DFT results

* B5N2P2As (space group No. 119), substitutional selenium on the phosphorus site, 10% Se substitution: r²SCAN lattice constant a 3.025 Å, lattice constant c 21.25 Å, mean distance from the doped site to its 4 nearest neighbours 2.012 Å, change in volume per atom 0.853 %
* Ta2RuSi2 (space group No. 12): r²SCAN lattice constant a 8.574 Å, lattice constant b 8.573 Å, lattice constant c 4.065 Å
* Rb2CuAuCl2Br4 (space group I4/mmm), Te substituting for Br, 1 in 12: r²SCAN lattice constant a 7.579 Å, lattice constant c 10.69 Å, mean distance from the doped site to its 2 nearest neighbours 2.669 Å, change in volume per atom 2.039 %
* La3Pt3Ni (space group No. 44): r²SCAN lattice constant a 4.074 Å, lattice constant b 4.332 Å, lattice constant c 18.69 Å, density 10.68 g/cm³, mean distance to the nearest neighbour 2.757 Å, shortest distance between two atoms 2.427 Å
* Sr2ZnPBi (space group No. 36), substitutional tellurium on the phosphorus site, 25% Te substitution: r²SCAN lattice constant a 4.617 Å, lattice constant b 16.53 Å, lattice constant c 8.007 Å, mean distance from the doped site to its 2 nearest neighbours 2.943 Å, change in volume per atom 4.627 %
* spinel CdRh2O4: r²SCAN lattice constant a 8.815 Å; vs measured: a = 8.781 Å (spinel)
* Ag3Mn3VSe8 (space group R-3m): r²SCAN lattice constant a 7.415 Å, lattice constant c 19.76 Å
* D03 Fe3Ge: PBEsol lattice constant a 5.656 Å, density 8.816 g/cm³, mean distance to the nearest neighbour 2.449 Å, shortest distance between two atoms 2.449 Å; vs measured: Fe3Ge (Fm-3m): a = 5.77 Å (nanostructure, HAADF-STEM)
* L12 Ni3Ge: r²SCAN lattice constant a 3.533 Å, density 9.368 g/cm³, mean distance to the nearest neighbour 2.498 Å, shortest distance between two atoms 2.498 Å; vs measured: a = 3.556 Å (Cu3Au type)
* InGa4Sb5 (space group No. 82), substitutional mercury on the gallium site, 1 out of 12: r²SCAN lattice constant a 9.884 Å, lattice constant c 6.203 Å, mean distance from the doped site to its 4 nearest neighbours 2.771 Å, change in volume per atom 0.999 %
* MgLa2CoC (space group No. 123), substitutional phosphorus on the carbon site, 1 out of 6: r²SCAN lattice constant a 5.525 Å, lattice constant c 3.734 Å, mean distance from the doped site to its 2 nearest neighbours 2.162 Å, change in volume per atom 3.963 %
* Sn3Te2S2 (space group P-1), Bi substituting for Te, 1 in 10: r²SCAN lattice constant a 4.102 Å, lattice constant b 6.935 Å, lattice constant c 7.883 Å, mean distance from the doped site to its 5 nearest neighbours 3.159 Å, change in volume per atom -0.145 %